Within PBE+U, Pb<sub>4</sub>FeRuTa<sub>2</sub>O<sub>12</sub> (I4/mmm, tetragonal) is found to have a mean density of states in a window of roughly ±0.4 eV centred on E<sub>F</sub> of 0.174 states/eV per atom, an electron spin polarization in an energy window around E<sub>F</sub> of -67.30 % and a maximum site-projected spin moment of 4.028 μ_B.

Ta<sub>3</sub>Mo<sub>2</sub>CrN<sub>6</sub> (P3m1, trigonal) was studied in PBE, where its mean density of states in a window of roughly ±0.4 eV centred on E<sub>F</sub> equals 0.439 states/eV per atom.

ordered Hf<sub>0.875</sub>Zr<sub>0.125</sub>N (P-6m2, hexagonal) (+2% biaxial strain in the (10-10) plane, other dimensions held) was studied in PBEsol, where its mean density of states in a window of roughly ±0.4 eV centred on E<sub>F</sub> equals 0.259 states/eV per atom, its E<sub>strained</sub> − E<sub>unstrained</sub> equals 18.67 meV atom⁻¹ and its average of the two in-plane principal stresses (tension taken as positive) equals 12.71 GPa.

Nb<sub>3</sub>CB<sub>2</sub> (Amm2, orthorhombic) was studied in PBEsol, where its mean density of states in a window of roughly ±0.4 eV centred on E<sub>F</sub> equals 0.397 states/eV per atom.

Within PBE+D3(BJ), VSn<sub>3</sub>S<sub>8</sub> (P2/m, monoclinic) (-1.6% uniaxial strain along [010]) is found to have a mean density of states in a window of roughly ±0.4 eV centred on E<sub>F</sub> of 0.312 states/eV per atom, an electron spin polarization in an energy window around E<sub>F</sub> of 46.90 %, a maximum site-projected spin moment of 0.727 μ_B, an E<sub>strained</sub> − E<sub>unstrained</sub> of 1.969 meV atom⁻¹ and a uniaxial tensile stress (negative in compression) of -1.911 GPa.

La<sub>3</sub>TiAl<sub>2</sub>O<sub>9</sub> (P4/mmm, tetragonal) (+1% biaxial strain in the (001) plane) was studied in PBEsol, where its mean density of states in a window of roughly ±0.4 eV centred on E<sub>F</sub> equals 0.202 states/eV per atom, its electron spin polarization in an energy window around E<sub>F</sub> equals 27.91 %, its maximum site-projected spin moment equals 0.411 μ_B, its E<sub>strained</sub> − E<sub>unstrained</sub> equals 2.232 meV atom⁻¹ and its average of the two in-plane principal stresses (tension taken as positive) equals 3.430 GPa.

Zr<sub>2</sub>CN (P4/mmm, tetragonal) (P4/mmm order with 22% unlike pairs) was studied in PBE, where its mean density of states in a window of roughly ±0.4 eV centred on E<sub>F</sub> equals 0.259 states/eV per atom and its relative energy vs. P4mm ordering equals 16.30 meV atom⁻¹.

Mg3Cd3Sn2O8 (Pmm2) (on the lattice of Mg3Cd3Zn2O8) was studied in PBE, where its mean density of states in a window of roughly ±0.4 eV centred on E<sub>F</sub> equals 0.166 states/eV per atom.

Within r²SCAN+rVV10, Hf<sub>2</sub>Ti<sub>5</sub>N<sub>7</sub> (C2/m, monoclinic) (C2/m order with 43% unlike pairs) is found to have a mean density of states in a window of roughly ±0.4 eV centred on E<sub>F</sub> of 0.375 states/eV per atom.

BiNbSb<sub>2</sub>O<sub>10</sub> (Pm, monoclinic) (on the lattice of TaNbSb2O10) was studied in PBEsol (remark: doubtful), where its mean density of states in a window of roughly ±0.4 eV centred on E<sub>F</sub> equals 0.090 states/eV per atom.

When LuMn6Sn6 (P6/mmm) is measured, the ordered moment is 2.15 μB (for Mn, 2 K, neutron diffraction). Within PBEsol, HfFe6Ge6-type LuMn<sub>6</sub>Sn<sub>6</sub> (spins alternating (10-11) planes) is found to have a mean density of states in a window of roughly ±0.4 eV centred on E<sub>F</sub> of 0.883 states/eV per atom and a maximum site-projected spin moment of 2.968 μ_B.

CaTiCo<sub>10</sub> (P6/mmm, hexagonal) (-3% biaxial strain in the (0001) plane) was studied in PBEsol (remark: doubtful), where its mean density of states in a window of roughly ±0.4 eV centred on E<sub>F</sub> equals 1.370 states/eV per atom, its electron spin polarization in an energy window around E<sub>F</sub> equals -60.38 % and its maximum site-projected spin moment equals 1.534 μ_B.